{"formula": "calcite-type vanadium borate", "sg": "R-3c", "xc": "SCAN", "computed bandgap [eV]": 0.6}
{"formula": "monoclinic Sc5AlN6", "sg": "C2/m", "case": "-1% (001) biaxial strain", "xc": "PBE", "remark": "doubtful: the gap is so narrow that the bands may be crossed or inverted", "computed bandgap [eV]": 0.1}
{"formula": "tetragonal Ga3N2Sb", "sg": "I-4m2", "xc": "PBEsol", "volume per atom [Å3/atom]": 16}
{"formula": "rutile germanium dioxide", "sg": "P4_2/mnm", "case": "under 9 GPa", "xc": "PET-MAD-S 1.6 (machine-learned potential)", "lowest ω_opt(Γ) (< 0 if imaginary) [cm^-1]": 155.0}
{"formula": "1T-hafnium diselenide", "case": "-1.5% [11-20] uniaxial strain", "xc": "PET-OMat-S+D3(BJ) (machine-learned potential)", "remark": "without LO-TO splitting", "highest optical phonon frequency at Γ [cm^-1]": 223}
{"formula": "Tb5Co2C6", "sg": "R-3m", "xc": "PBE", "lattice parameter a [Å]": 5.638, "lattice parameter c [Å]": 22.75}
{"formula": "monoclinic HfZrS2TeSe", "sg": "Pm", "case": "-2.4% (001) biaxial strain", "xc": "PBE+D3(BJ)", "strain-induced change in total energy [meV/atom]": 11.16, "mean in-plane stress (negative in compression) [GPa]": -2.940}
{"formula": "rhombohedral ScYAl2O6", "sg": "R3", "xc": "MACE-MPA-0 (machine-learned potential)", "volume per atom [Å3/atom]": 11}
{"formula": "tetragonal KAgO", "sg": "I4/mmm", "xc": "r2SCAN", "volume per atom [Å3/atom]": 22, "measured": "volume 22.40 Å³/atom (diffraction)"}
{"formula": "monoclinic SnGe4Te5", "sg": "Cm", "case": "-1.2% (001) biaxial strain", "xc": "r2SCAN", "distance from Te to its farthest first-shell neighbor [Å]": 3.404, "strain component in the direction normal to (001) [%]": 1.522}
{"formula": "tetragonal barium iron niobate (Ba2FeNbO6)", "sg": "P4/mmm", "case": "AFM, alternating (001) planes", "xc": "PBE", "lattice parameter a [Å]": 4.029, "lattice parameter c [Å]": 8.434, "ρ [g cm⁻³]": 6.299, "average nearest-neighbor distance [Å]": 2.158}
{"formula": "trigonal Sn2GeS3", "sg": "P-3m1", "xc": "PBEsol", "volume per atom [Å3/atom]": 23}
{"formula": "RbLiFBr", "sg": "R3m", "xc": "RPBE", "E_form [eV per atom]": -2.0}
{"formula": "TiWO5", "sg": "I4mm", "case": "at 9 GPa", "xc": "PET-MAD-S 1.6+D3(BJ) (machine-learned potential)", "volume per atom [Å3/atom]": 16}
{"formula": "tetragonal niobium pentoxide (Nb2O5)", "sg": "I4/mmm", "case": "under 5 GPa", "xc": "HSE06@PBE", "computed direct band gap [eV]": 2.985, "measured": "Nb2O5 (orthorhombic, Pbam) at ambient pressure: band gap 3.5 eV"}
{"formula": "hexagonal NbAl5", "sg": "P6_322", "xc": "WC", "volume per atom [Å3/atom]": 16}